DFT results

1. B2 MnNi: r2SCAN highest magnetic moment on any atom 3.78 μ_B, magnetization 2.25 T, Fermi-level spin polarization magnitude 40 %, FM stabilisation energy against the most favourable competing order 139 meV per magnetic atom
2. B$_2$BeCo$_3$Mn$_3$ in P$\bar{6}$: PBE highest magnetic moment on any atom 2.50 μ_B, magnetization 1.46 T, Fermi-level spin polarization magnitude 31 %, FM stabilisation energy against the most favourable competing order 62 meV per magnetic atom
3. Cr$_3$Cs$_2$NpO$_{12}$ in R3: r2SCAN (remark: the magnetic order is undecided) highest magnetic moment on any atom 2.63 μ_B, magnetization 0.12 T, FM stabilisation energy against the most favourable competing order 0.0 meV per magnetic atom
4. O$_4$PdRh in P2/m: r2SCAN highest magnetic moment on any atom 0.43 μ_B, Fermi-level spin polarization magnitude 66 %
5. Zr6VSiC2 in Fm-3m: PBE highest magnetic moment on any atom 2.36 μ_B, magnetization 0.18 T, Fermi-level spin polarization magnitude 43 %, FM stabilisation energy against the most favourable competing order 21 meV per magnetic atom
6. BCo$_6$P$_2$ in P$\bar{6}$2m: r2SCAN highest magnetic moment on any atom 1.18 μ_B, magnetization 0.71 T, Fermi-level spin polarization magnitude 83 %, FM stabilisation energy against the most favourable competing order 36.4 meV per magnetic atom
7. LiMnTiBr6 in P-1: r2SCAN+U+rVV10 (remark: the magnetic order is undecided) highest magnetic moment on any atom 4.53 μ_B, magnetization 0.30 T, FM stabilisation energy against the most favourable competing order 0.0 meV per magnetic atom
8. antiperovskite Eu$_3$OPb: r2SCAN highest magnetic moment on any atom 6.70 μ_B, magnetization 1.92 T, Fermi-level spin polarization magnitude 96 %, FM stabilisation energy against the most favourable competing order 22 meV per magnetic atom
9. KCo2O3 in Cc: r2SCAN+U highest magnetic moment on any atom 2.74 μ_B, magnetization 0.14 T, FM stabilisation energy against the most favourable competing order -133 meV per magnetic atom
10. EuNaSe$_2$ in R$\bar{3}$m: r2SCAN (remark: the magnetic order is undecided) highest magnetic moment on any atom 6.42 μ_B, magnetization 0.65 T, Fermi-level spin polarization magnitude 100 %, FM stabilisation energy against the most favourable competing order 2 meV per magnetic atom
11. CrKMnTe$_2$ in Cccm: r2SCAN highest magnetic moment on any atom 4.17 μ_B, magnetization 0.00 T, FM stabilisation energy against the most favourable competing order -405 meV per magnetic atom
12. CrFeH$_2$O$_4$ in P2$_1$/c: r2SCAN highest magnetic moment on any atom 3.85 μ_B, magnetization 0.00 T, FM stabilisation energy against the most favourable competing order -142 meV per magnetic atom
13. OV in C2/m: r2SCAN highest magnetic moment on any atom 2.02 μ_B, magnetization 0.00 T
14. inverse trirutile Cr$_2$O$_6$Te: r2SCAN highest magnetic moment on any atom 2.36 μ_B, magnetization 0.00 T, FM stabilisation energy against the most favourable competing order -37 meV per magnetic atom [expt.: ordered moment 2.45 μB (powder, for Cr, 4.2 K, neutron diffraction)]
15. NiSb$_4$V$_3$ in Cmcm: r2SCAN highest magnetic moment on any atom 2.16 μ_B, magnetization 0.00 T, Fermi-level spin polarization magnitude 0.0 %, FM stabilisation energy against the most favourable competing order -223 meV per magnetic atom
16. Na5Fe4O9 in Imm2: r2SCAN+U highest magnetic moment on any atom 3.73 μ_B, magnetization 0.05 T, FM stabilisation energy against the most favourable competing order -218 meV per magnetic atom